Task: estimate the HSE06@PBE result for Rb2Na2OBr2 [I4/mmm].
Answer: calculated lowest direct band-gap energy E_dir 2.445 eV

Task: estimate the HSE06 hybrid DFT result for TaNb2AsO10 [Pm] (uniaxially strained by -2% along [010]).
Answer: calculated lowest direct band-gap energy E_dir 2.256 eV

Q: What does TASK give for zinc-blende AlP [F-43m] (on the lattice of GaP)?
A: The calculated lowest direct band-gap energy E_dir is 4.781 eV.
Experimentally, unstrained AlP (F-43m) has a smallest direct gap of 3.56 eV (300 K).

Task: estimate the HSE06@PBE result for rhombohedral SbI3 [R-3] (at 8 GPa).
Answer: calculated lowest direct band-gap energy E_dir 2.213 eV
In the lab, SbI3 (R-3) at ambient pressure shows a band gap of 2.3 eV.

Task: estimate the mBJ result for Li2NbPO6 [R3].
Answer: calculated lowest direct band-gap energy E_dir 4.290 eV

Task: estimate the DFT-LDA result for SnCdO2 [Aem2] (fixed SnGeO2 cell).
Answer: calculated lowest direct band-gap energy E_dir 1.739 eV

Task: estimate the DFT (PBEsol) result for KInSe2 [P-4m2].
Answer: calculated lowest direct band-gap energy E_dir 0.921 eV
Experiment gives KInSe2 (C2/c) an optical gap of 2.71 eV (at an unstated temperature, from a Tauc plot of absorption, on a film).

Q: What does PBE0 give for Cs3YBr6 [Fm-3m] (at 3 GPa)?
A: The calculated lowest direct band-gap energy E_dir is 6.258 eV.

Task: estimate the DFT (PBEsol) result for zincblende MgSe [F-43m].
Answer: calculated lowest direct band-gap energy E_dir 2.523 eV
In experiments on it, the band gap is 4.05 eV (zinc blende, 300 K).

Task: estimate the HSE06 hybrid DFT result for GaAlBN3 [P3m1] (10 GPa).
Answer: calculated lowest direct band-gap energy E_dir 5.027 eV

Task: estimate the HSE06 hybrid DFT result for TiSi2C3 [P3m1] (-2.25% biaxial strain in the (0001) plane).
Answer: calculated lowest direct band-gap energy E_dir 1.763 eV

Task: estimate the HSE06@PBE result for ordered Sn0.5Ge0.5Se0.75Te0.25 [Pm] (uniaxially strained by +1.6% along [010]).
Answer: calculated lowest direct band-gap energy E_dir 0.876 eV

Task: estimate the DFT (PBEsol) result for NaGaTe2 [I4/mcm] (remark: doubtful: the gap is so narrow that the bands may be crossed or inverted).
Answer: calculated lowest direct band-gap energy E_dir 0.204 eV

Task: estimate the LAK result for ordered Sn0.1Si0.4Ge0.5 [Cm].
Answer: calculated lowest direct band-gap energy E_dir 1.050 eV

Q: What does HSE06@PBE give for ordered Ge0.5Sn0.5Se0.5Te0.5 [R3m]?
A: The calculated lowest direct band-gap energy E_dir is 0.621 eV.

Task: estimate the r2SCAN meta-GGA result for ordered Zr0.5Ti0.5O2 [Cmmm].
Answer: calculated lowest direct band-gap energy E_dir 2.593 eV
In the lab, Zr0.5Ti0.5O2 (alloy, Pbcn) shows a band gap of 3.65 eV (diffuse reflectance at room temperature).

Q: What does DFT (PBEsol) give for ordered Ta0.5Nb0.5N [Imm2]?
A: The calculated lowest direct band-gap energy E_dir is 0.629 eV.

Task: estimate the r²SCAN+rVV10 result for Zn3Bi2S2Cl8 [C2/m].
Answer: calculated lowest direct band-gap energy E_dir 3.100 eV

Q: What does DFT (PBEsol) give for ordered Hf0.25Zr0.5Ti0.25O2 [I-4] (ε_biax = +2% in the (001) plane)?
A: The calculated lowest direct band-gap energy E_dir is 3.341 eV.

Task: estimate the HSE06@PBE result for wurtzite AlN [P63mc] (+1.5% biaxial strain in the (0001) plane).
Answer: calculated lowest direct band-gap energy E_dir 5.274 eV
In the lab, unstrained AlN (wurtzite, P63mc) shows a band gap of 6.2 eV (300 K, direct).

Task: estimate the DFT (PBE) result for willemite-II Si3N4.
Answer: calculated lowest direct band-gap energy E_dir 4.213 eV
In the lab, Si3N4 (cubic spinel, Fd-3m) shows a band gap of 4.8 eV (powder, soft X-ray absorption and emission spectroscopy).

Q: What does HSE06@PBE give for a 2D sheet of ZrSnN2Cl2 (isotropic in-plane strain of +1%)?
A: The calculated lowest direct band-gap energy E_dir is 2.818 eV.

Task: estimate the DFT (PBEsol) result for cubic SrZrO3 [Pm-3m] (at 3 GPa).
Answer: calculated lowest direct band-gap energy E_dir 3.567 eV

Q: What does r2SCAN meta-GGA give for NaTaN2 [R-3m] (ε_biax = +1.5% in the (0001) plane)?
A: The calculated lowest direct band-gap energy E_dir is 2.130 eV.

Q: What does r²SCAN+D3(BJ) give for ordered GeS1.75Se0.25 [P3m1] (ε_biax = +1% in the (0001) plane)?
A: The calculated lowest direct band-gap energy E_dir is 0.876 eV.

Q: What does HSE06@PBE give for Ba2CdAs2 [Cmc21]?
A: The calculated lowest direct band-gap energy E_dir is 1.044 eV.

Q: What does GW (G0W0 from PBE) give for ordered MoS0.5SeTe0.5 [P3m1] (ε_biax = +1.5% in the (0001) plane) (remark: doubtful)?
A: The calculated lowest direct band-gap energy E_dir is 2.694 eV.

Q: What does DFT (PBEsol) give for Ga2AlP3 [I-4m2] (ε = +1% along [100], all other strain components zero)?
A: The calculated lowest direct band-gap energy E_dir is 1.619 eV.

Task: estimate the PBE0 result for InNbC2 [P63mc].
Answer: calculated lowest direct band-gap energy E_dir 2.615 eV

Task: estimate the HSE06 hybrid DFT result for GeTi3O8 [Immm].
Answer: calculated lowest direct band-gap energy E_dir 3.051 eV

Task: estimate the LDA+U result for CdSiMoO6 [P312].
Answer: calculated lowest direct band-gap energy E_dir 2.421 eV

Task: estimate the HSE06@PBE result for ordered CdTe0.5Se0.5 [Cm] (uniaxially strained by -1.5% along [010]).
Answer: calculated lowest direct band-gap energy E_dir 1.105 eV